Calculated properties

Formula	Symmetry	Case	Functional	Result	lab value
WSi	P-6m2, no. 187	-	PET-OMAD-S (machine-learned potential)	modulus of rigidity (Hill average) 95.80 GPa; Young's modulus (Voigt–Reuss–Hill average) 251.3 GPa; C11 270.8 GPa; C12 144.4 GPa; C13 229.8 GPa; C33 410.5 GPa	-
fluorite-type PtSn2	Fm-3m	-	PET-OMAD-S (machine-learned potential)	modulus of rigidity (Hill average) 14.31 GPa; Young's modulus (Voigt–Reuss–Hill average) 40.82 GPa; C11 122.7 GPa; C12 77.64 GPa; C44 10.46 GPa; Poisson's ratio (Voigt–Reuss–Hill average) 0.427	-
tiemannite (mercury selenide)	-	at 6 GPa	PBEsol	modulus of rigidity (Hill average) 9.24 GPa; Young's modulus (Voigt–Reuss–Hill average) 26.68 GPa; C11 85.49 GPa; C12 77.20 GPa; C44 15.66 GPa; Poisson's ratio (Voigt–Reuss–Hill average) 0.444	HgSe (F-43m) at ambient pressure: shear modulus = 14.8 GPa (isotropic average of measured elastic constants), C11 = 59.5 GPa (300 K, 10 MHz ultrasonic pulse-echo), C12 = 44 GPa (300 K), C44 = 22 GPa (at 300 K, by pulse-echo sound-velocity measurements), Poisson's ratio = 0.361 (isotropic average of measured elastic constants)
c-boron arsenide	-	-	LDA	modulus of rigidity (Hill average) 132.5 GPa; Young's modulus (Voigt–Reuss–Hill average) 305.9 GPa; C11 288.0 GPa; C12 77.03 GPa; C44 154.4 GPa	shear modulus = 128 GPa (zincblende, single crystal, averaged), Young's modulus = 388 GPa (cubic, single crystal), C11 = 285 GPa (cubic, single crystal, 298 K), C12 = 79.5 GPa (zinc blende, single crystal, from C11 and literature bulk modulus), C44 = 149 GPa (cubic, single crystal, 298 K)
Hf2AlNbN4	I-4m2	-	SevenNet-l3i5 (machine-learned potential)	modulus of rigidity (Hill average) 86.22 GPa; Young's modulus (Voigt–Reuss–Hill average) 233.7 GPa; C11 462.5 GPa; C12 170.8 GPa; C13 158.5 GPa; C33 527.2 GPa	-
sphalerite-type cadmium telluride	-	+0.8% uniaxial strain along [110]	PBEsol	modulus of rigidity (Hill average) 14.08 GPa; Young's modulus (Voigt–Reuss–Hill average) 37.88 GPa; elastic strain energy 0.237 meV atom⁻¹; uniaxial stress σ (positive in tension) 0.313 GPa; Poisson's ratio (Voigt–Reuss–Hill average) 0.346	unstrained CdTe (F-43m): shear modulus = 13.9 GPa (polycrystal), Young's modulus = 36.5 GPa (polycrystal, 298 K, hot-pressed); unstrained CdTe (zincblende, F-43m): Poisson's ratio = 0.41
PtAg3	Pmmm, no. 47	-	PET-MAD-S 1.6 (machine-learned potential)	modulus of rigidity (Hill average) 31.20 GPa; Young's modulus (Voigt–Reuss–Hill average) 85.52 GPa; Poisson's ratio (Voigt–Reuss–Hill average) 0.370; longitudinal sound velocity v_l (polycrystalline) 3.436 km/s; isotropic aggregate V_S 1.558 km/s; θ_D from elastic constants 204.4 K	-
CuRu3Al2	P-3m1, no. 164	-	PET-OMAD-S (machine-learned potential)	modulus of rigidity (Hill average) 89.35 GPa; Young's modulus (Voigt–Reuss–Hill average) 234.7 GPa; C11 364.0 GPa; C12 150.8 GPa; C13 115.0 GPa; C33 399.0 GPa	-
YGaN2	P-4m2, no. 115	-	PET-MAD-S 1.6 (machine-learned potential)	modulus of rigidity (Hill average) 42.75 GPa; Young's modulus (Voigt–Reuss–Hill average) 116.4 GPa; C11 236.6 GPa; C12 69.30 GPa; C13 123.4 GPa; C33 158.0 GPa	-
ordered InSb0.5As0.5	P-4m2, no. 115	-	PET-OMAD-S (machine-learned potential)	modulus of rigidity (Hill average) 21.58 GPa; Young's modulus (Voigt–Reuss–Hill average) 55.80 GPa; maximum phonon frequency at Γ (simulation cell) 198.5 cm⁻¹; formation energy referenced to the F-43m phases of InAs and InSb 17.36 meV atom⁻¹; Poisson's ratio (Voigt–Reuss–Hill average) 0.293; longitudinal sound velocity v_l (polycrystalline) 3.614 km/s	-
TiAgGa2	P-6m2, no. 187	-	PET-OMat-S (machine-learned potential)	modulus of rigidity (Hill average) 51.88 GPa; Young's modulus (Voigt–Reuss–Hill average) 131.5 GPa; C11 144.0 GPa; C12 62.02 GPa; C13 64.37 GPa; C33 182.9 GPa	-
rocksalt strontium selenide	-	-	PBEsol	modulus of rigidity (Hill average) 29.27 GPa; Young's modulus (Voigt–Reuss–Hill average) 72.32 GPa; C11 107.0 GPa; C12 14.83 GPa; C44 21.42 GPa	-
Ba2Mg4Sb3As	Cm, no. 8	-	PET-OMAD-S (machine-learned potential)	modulus of rigidity (Hill average) 25.10 GPa; Young's modulus (Voigt–Reuss–Hill average) 61.95 GPa; maximum phonon frequency at Γ (simulation cell) 263.7 cm⁻¹; formation energy referenced to the P-3m1 phases of BaMg2Sb2 and BaMg2As2 10.64 meV atom⁻¹; Poisson's ratio (Voigt–Reuss–Hill average) 0.234; longitudinal sound velocity v_l (polycrystalline) 4.030 km/s	-
AlB2N2P	I-4m2	-	MACE-MPA-0 (machine-learned potential)	modulus of rigidity (Hill average) 90.65 GPa; Young's modulus (Voigt–Reuss–Hill average) 227.9 GPa; C11 313.7 GPa; C12 31.45 GPa; C13 120.1 GPa; C33 236.8 GPa	-
Cu3AlIn2O6	C2/m	-	PBEsol	modulus of rigidity (Hill average) 49.54 GPa; Young's modulus (Voigt–Reuss–Hill average) 133.8 GPa; maximum phonon frequency at Γ (simulation cell) 691.0 cm⁻¹; formation energy referenced to the R-3m phases of CuAlO2 and CuInO2 28.04 meV atom⁻¹; Poisson's ratio (Voigt–Reuss–Hill average) 0.350; longitudinal sound velocity v_l (polycrystalline) 5.945 km/s	-
ordered Ba0.375Sr0.625	I4/mmm, no. 139	-	PET-OMAD-S (machine-learned potential)	modulus of rigidity (Hill average) 5.59 GPa; Young's modulus (Voigt–Reuss–Hill average) 14.10 GPa; maximum phonon frequency at Γ (simulation cell) 96.03 cm⁻¹; ΔH_mix from the Fm-3m end members Sr and Ba 6.531 meV atom⁻¹; Poisson's ratio (Voigt–Reuss–Hill average) 0.260; longitudinal sound velocity v_l (polycrystalline) 2.314 km/s	-
La4P3Te	Pm-3m, no. 221	-	PET-OMAD-S (machine-learned potential)	modulus of rigidity (Hill average) 20.11 GPa; Young's modulus (Voigt–Reuss–Hill average) 55.63 GPa; maximum phonon frequency at Γ (simulation cell) 193.0 cm⁻¹; formation energy referenced to the Fm-3m phases of LaTe and LaP 21.22 meV atom⁻¹; Poisson's ratio (Voigt–Reuss–Hill average) 0.383; longitudinal sound velocity v_l (polycrystalline) 4.331 km/s	-
L10 AuCu	P4/mmm	-	PET-OMAD-S (machine-learned potential)	modulus of rigidity (Hill average) 40.67 GPa; Young's modulus (Voigt–Reuss–Hill average) 112.2 GPa; C11 201.8 GPa; C12 131.8 GPa; C13 140.9 GPa; C33 167.2 GPa	AuCu (fcc, Fm-3m): Young's modulus = 102.97 GPa (polycrystal)
antiperovskite Ca3NBi	Pm-3m	-	PBEsol	modulus of rigidity (Hill average) 50.81 GPa; Young's modulus (Voigt–Reuss–Hill average) 118.4 GPa; C11 125.7 GPa; C12 25.61 GPa; C44 51.33 GPa	-
AlB2-type lutetium diboride	-	-	PET-OMAD-S (machine-learned potential)	modulus of rigidity (Hill average) 135.2 GPa; Young's modulus (Voigt–Reuss–Hill average) 323.6 GPa; C11 406.8 GPa; C12 51.59 GPa; C13 122.9 GPa; C33 224.4 GPa	-
WVGeSi3	P4mm, no. 99	-	PET-OMat-S (machine-learned potential)	modulus of rigidity (Hill average) 136.0 GPa; Young's modulus (Voigt–Reuss–Hill average) 325.6 GPa; C11 295.7 GPa; C12 149.9 GPa; C13 89.08 GPa; C33 363.8 GPa	-
Ga2AlN3	I-4m2, no. 119	+1% biaxial strain in the (001) plane	PBEsol	modulus of rigidity (Hill average) 108.6 GPa; Young's modulus (Voigt–Reuss–Hill average) 272.8 GPa; C11 364.2 GPa; C12 52.56 GPa; C13 148.0 GPa	-
VFeSb	F-43m	-	PBEsol	modulus of rigidity (Hill average) 64.14 GPa; Young's modulus (Voigt–Reuss–Hill average) 171.8 GPa; C11 310.4 GPa; C12 112.7 GPa; C44 47.68 GPa	-
TaSiC2	P3m1, no. 156	-	MACE-MPA-0 (machine-learned potential)	modulus of rigidity (Hill average) 53.82 GPa; Young's modulus (Voigt–Reuss–Hill average) 146.0 GPa; C11 256.1 GPa; C12 102.8 GPa; C13 142.4 GPa; C33 238.3 GPa	-